Simulation summary

## HgAl2Te4 (space group I-4), Cd substituting for Al (site 2 of 2), 1 in 10
PBEsol results
calculated largest eigenvalue gap in the neighborhood of the Fermi level: 0.981 eV
calculated occupied-unoccupied gap: 0.000 eV

## triclinic BiMg3O15Ti5 (space group No. 1), middle dopant–dopant configuration
PBEsol results
calculated largest eigenvalue gap in the neighborhood of the Fermi level: 0.989 eV
calculated occupied-unoccupied gap: 0.989 eV

## FeSi-type RuSi (space group P213), Co substituting for Si, 1 in 16
HSE06 results
calculated largest eigenvalue gap in the neighborhood of the Fermi level: 0.263 eV
calculated occupied-unoccupied gap: 0.263 eV
total magnetic moment per cell: 5 Bohr magnetons
maximum atom-resolved spin moment: 2.587 Bohr magnetons
lab value: undoped RuSi (P213): band gap = 0.31 eV (activated resistivity)

## rhombohedral GaLaO3
r2SCAN results
calculated largest eigenvalue gap in the neighborhood of the Fermi level: 4.388 eV
calculated occupied-unoccupied gap: 4.388 eV
lab value: GaLaO3 (orthorhombic perovskite, Pnma): band gap = 4.4 eV

## WMo2S3Se3 (space group P3m1), neutral S-on-Mo antisite (next to 3 S and 3 Se), 36-atom cell
HSE06+D3(BJ) results
remark: doubtful
calculated largest eigenvalue gap in the neighborhood of the Fermi level: 0.324 eV
total magnetic moment per cell: 2 Bohr magnetons

## orthorhombic Al2As7Ga6Sb (space group No. 25)
HISS results
calculated largest eigenvalue gap in the neighborhood of the Fermi level: 1.728 eV
calculated occupied-unoccupied gap: 1.728 eV

## monoclinic CuGaO8W2 (space group No. 15)
HSE06 results
calculated largest eigenvalue gap in the neighborhood of the Fermi level: 1.765 eV
calculated occupied-unoccupied gap: 1.765 eV

## weberite F7FeNa2Ni, indium incorporated on the nickel sublattice, 1/4 substitution
r2SCAN+rVV10 results
remark: not the ground state
calculated largest eigenvalue gap in the neighborhood of the Fermi level: 1.274 eV
calculated occupied-unoccupied gap: 0.000 eV

## cubic F6MoNaTl2 (space group No. 225), zinc incorporated on the thallium sublattice, 1/8 substitution
PBEsol results
calculated largest eigenvalue gap in the neighborhood of the Fermi level: 1.051 eV
calculated occupied-unoccupied gap: 0.000 eV

## monoclinic In2S7Sn3 (space group No. 11), neutral missing sulfur atom (site 2 of 7), 48-site supercell
HSE06 results
calculated largest eigenvalue gap in the neighborhood of the Fermi level: 1.203 eV
calculated occupied-unoccupied gap: 1.203 eV

## LiNbO3-type O3SnZn, silicon incorporated on the tin sublattice, 1/8 substitution
GW (G0W0 from HSE06) results
calculated largest eigenvalue gap in the neighborhood of the Fermi level: 3.676 eV
calculated occupied-unoccupied gap: 3.676 eV
lab value: undoped O3SnZn (R3c): band gap = 3.4 eV

## monoclinic Ga2Na2SSe3 (space group No. 5)
PBEsol+D3 results
calculated largest eigenvalue gap in the neighborhood of the Fermi level: 2.045 eV
calculated occupied-unoccupied gap: 2.045 eV

## trigonal Cd2SSe2Zn (space group No. 156), neutral missing cadmium atom (site 2 of 4), 36-site supercell
PBEsol results
calculated largest eigenvalue gap in the neighborhood of the Fermi level: 0.760 eV
calculated occupied-unoccupied gap: 0.000 eV

## Ba2ZnWO6 (space group Fm-3m), Ta substituting for W, 1 in 4
PBEsol results
calculated largest eigenvalue gap in the neighborhood of the Fermi level: 2.833 eV
calculated occupied-unoccupied gap: 0.000 eV

## Ga7P2As2Sb3 (space group Cm), neutral Sb-on-P antisite (site 2 of 2), 28-atom cell
HSE06 results
calculated largest eigenvalue gap in the neighborhood of the Fermi level: 0.722 eV
calculated occupied-unoccupied gap: 0.722 eV

## Ruddlesden–Popper O7Sr3Ti2 (space group No. 139), tin incorporated on the titanium sublattice, 1/8 substitution
GW (G0W0 from HSE06) results
calculated largest eigenvalue gap in the neighborhood of the Fermi level: 3.926 eV
calculated occupied-unoccupied gap: 3.926 eV
lab value: undoped O7Sr3Ti2 (layered perovskite, I4/mmm): band gap = 3.2 eV

## juangodoyite C2CuNa2O6
DSH results
remark: doubtful
calculated largest eigenvalue gap in the neighborhood of the Fermi level: 8.087 eV

## InSSbSe2, nanosheet
HSE06 results
calculated largest eigenvalue gap in the neighborhood of the Fermi level: 1.312 eV
calculated occupied-unoccupied gap: 1.312 eV

## orthorhombic Mo2NbReTe8 (space group No. 25)
HSE06 results
calculated largest eigenvalue gap in the neighborhood of the Fermi level: 1.014 eV
calculated occupied-unoccupied gap: 1.014 eV

## orthorhombic AgK2Sb (space group No. 63), cadmium incorporated on the silver sublattice, 1/8 substitution
r2SCAN results
calculated largest eigenvalue gap in the neighborhood of the Fermi level: 1.143 eV
calculated occupied-unoccupied gap: 0.000 eV

## MgCd2HgTe4 (space group Pm), neutral Te vacancy (next to 3 Cd and 1 Mg), 32-atom cell
sX-LDA results
calculated largest eigenvalue gap in the neighborhood of the Fermi level: 1.226 eV
calculated occupied-unoccupied gap: 1.226 eV

## cubic SSe3Zn4 (space group No. 215), neutral interstitial zinc, 32-site supercell
sX-LDA results
calculated largest eigenvalue gap in the neighborhood of the Fermi level: 1.690 eV
calculated occupied-unoccupied gap: 0.000 eV

## PbCdOCl2 (space group P21/c), neutral Cl vacancy (2-fold site), 40-atom cell
HSE06 results
calculated largest eigenvalue gap in the neighborhood of the Fermi level: 2.529 eV
calculated occupied-unoccupied gap: 1.095 eV
total magnetic moment per cell: 1 Bohr magnetons
maximum atom-resolved spin moment: 0.116 Bohr magnetons

## KH3Cu2S2O10 (space group C2/m), Au substituting for Cu, 1 in 4
DSH results
remark: doubtful
calculated largest eigenvalue gap in the neighborhood of the Fermi level: 4.369 eV

## trigonal HgSTe3Zn3 (space group No. 156), neutral antisite mercury on the zinc sublattice (next to 3 S and 1 Te), 32-site supercell
PBE0 results
calculated largest eigenvalue gap in the neighborhood of the Fermi level: 0.950 eV
calculated occupied-unoccupied gap: 0.950 eV

## CaSeO3 (space group P21/c), In substituting for Se, 1 in 8
r2SCAN results
calculated largest eigenvalue gap in the neighborhood of the Fermi level: 2.929 eV
calculated occupied-unoccupied gap: 1.116 eV

## stannite-type CdCu2GeTe4, nickel incorporated on the copper sublattice, 1/8 substitution
HSE06 results
calculated largest eigenvalue gap in the neighborhood of the Fermi level: 0.485 eV
calculated occupied-unoccupied gap: 0.485 eV

## orthorhombic O3SnSr (space group No. 74), rhodium incorporated on the tin sublattice, doped with 25% rhodium
HSE06 results
remark: doubtful
calculated largest eigenvalue gap in the neighborhood of the Fermi level: 1.387 eV
lab value: undoped O3SnSr (perovskite, Pnma): optical gap = 4.06 eV

## trigonal silver fulminate (AgCNO), mercury incorporated on the silver sublattice, 1/6 substitution
r2SCAN results
calculated largest eigenvalue gap in the neighborhood of the Fermi level: 2.370 eV
calculated occupied-unoccupied gap: 0.000 eV

## tetragonal As7Ga6In (space group No. 119)
DD-r2SCANH results
calculated largest eigenvalue gap in the neighborhood of the Fermi level: 1.124 eV
calculated occupied-unoccupied gap: 1.124 eV

## orthorhombic perovskite BaO3Pb, neutral xenon interstitial defect, 30-site supercell
HSE06 results
remark: doubtful
calculated largest eigenvalue gap in the neighborhood of the Fermi level: 0.530 eV

## orthorhombic S2TeZn3 (space group No. 44), neutral missing tellurium atom, 30-site supercell
GW (G0W0 from HSE06) results
calculated largest eigenvalue gap in the neighborhood of the Fermi level: 3.162 eV
calculated occupied-unoccupied gap: 3.162 eV